Simulation summary

According to r²SCAN+rVV10, TaV3Se8 (R-3m) has an average volume per atom of 21.8 Å^3/atom.
At the r²SCAN level, Ir₆RuLa₁₂ (R3̄, rhombohedral) shows an average volume per atom of 30.4 Å^3/atom.
Experimentally, Li2ZnI4 (Pnma) has a volume of 31.79 Å³/atom (diffraction). According to r²SCAN+rVV10, lithium zinc iodide (Pnma, orthorhombic) has an average volume per atom of 31.0 Å^3/atom.
At the r²SCAN+rVV10 level, C₁₈H₁₅BrO₃ (P2₁, monoclinic) shows an average volume per atom of 10.1 Å^3/atom.
According to r²SCAN, CeRb₄O₄ (P1̄, triclinic) has an average volume per atom of 24.5 Å^3/atom.
Experimentally, KAg(NO3)2 (P21/c) has a volume of 14.08 Å³/atom (diffraction). According to r²SCAN, KAg(NO3)2 (P21/c) has an average volume per atom of 13.7 Å^3/atom.
According to r²SCAN, Ti2Sb (I4/mmm) has an average volume per atom of 18.9 Å^3/atom.
According to r²SCAN, AgCsSiO₃ (C2/m, monoclinic) has an average volume per atom of 21.6 Å^3/atom.
At the r²SCAN level, MnVCaP₂ (I4̄m2, tetragonal) shows an average volume per atom of 17.7 Å^3/atom.
At the r²SCAN level, MgLaCa₂ (I4/mmm, tetragonal) shows an average volume per atom of 37.0 Å^3/atom.
According to r²SCAN, Zn₄Pd₄Mg₅ (I4/m, tetragonal) has an average volume per atom of 16.7 Å^3/atom.
At the r²SCAN level, GaMnCrC (P3̄m1, trigonal) shows an average volume per atom of 11.3 Å^3/atom.
According to r²SCAN+rVV10, UCu₂Tl₂Se₄ (C2/m, monoclinic) has an average volume per atom of 24.6 Å^3/atom.
According to r²SCAN, SrCu6Si2 (P4/mmm) has an average volume per atom of 14.7 Å^3/atom.
At the r²SCAN level, GaPtLa₄ (P2₁/m, monoclinic) shows an average volume per atom of 31.5 Å^3/atom.
At the r²SCAN level, SrAg2In2 (I4/mmm) shows an average volume per atom of 25.9 Å^3/atom.
Experiment gives C6H16O4SSn (P-1) a volume of 9.75 Å³/atom (150 K, diffraction). According to r²SCAN+rVV10, C₆H₁₆O₄SSn (P1̄, triclinic) has an average volume per atom of 9.3 Å^3/atom.
According to r²SCAN, BaAu2GaAl (I-4m2) has an average volume per atom of 23.2 Å^3/atom.
At the r²SCAN level, Pd₆Fe₂Ge (Fmmm, orthorhombic) shows an average volume per atom of 14.5 Å^3/atom.
At the r²SCAN+rVV10 level, Cs₆HBr₂Cl₃ (C2/m, monoclinic) shows an average volume per atom of 42.2 Å^3/atom.
According to r²SCAN+rVV10, AlIn₂BiS₆ (C2/c, monoclinic) has an average volume per atom of 25.0 Å^3/atom.
According to r²SCAN, Au₃Sb (Pmmn, orthorhombic) has an average volume per atom of 20.5 Å^3/atom.
According to r²SCAN, Mg4PtGa3 (Pmm2) has an average volume per atom of 18.4 Å^3/atom.
At the r²SCAN+rVV10 level, ScPm₂Rb₃Te₆ (C2/m, monoclinic) shows an average volume per atom of 36.8 Å^3/atom.
At the r²SCAN+U level, CeCr(BO3)2 (R-3) shows an average volume per atom of 10.9 Å^3/atom.
According to r²SCAN, Ca₃Sr₂Ge₄ (P2₁/c, monoclinic) has an average volume per atom of 27.8 Å^3/atom.
According to r²SCAN, Al₆Fe₆Ti (Immm, orthorhombic) has an average volume per atom of 13.4 Å^3/atom.
At the r²SCAN level, CuBiAg₂F₈ (P1̄, triclinic) shows an average volume per atom of 14.1 Å^3/atom.
According to r²SCAN, AuCu₇Pd₄ (P3̄m1, trigonal) has an average volume per atom of 13.2 Å^3/atom.
At the r²SCAN level, Pd₃Sr₂Ge₂ (C2/m, monoclinic) shows an average volume per atom of 21.9 Å^3/atom.
At the r²SCAN+rVV10 level, chromium hexafluoride (R3̄, rhombohedral) shows an average volume per atom of 12.0 Å^3/atom.
According to r²SCAN, Pt₆NiNb (Fmmm, orthorhombic) has an average volume per atom of 15.0 Å^3/atom.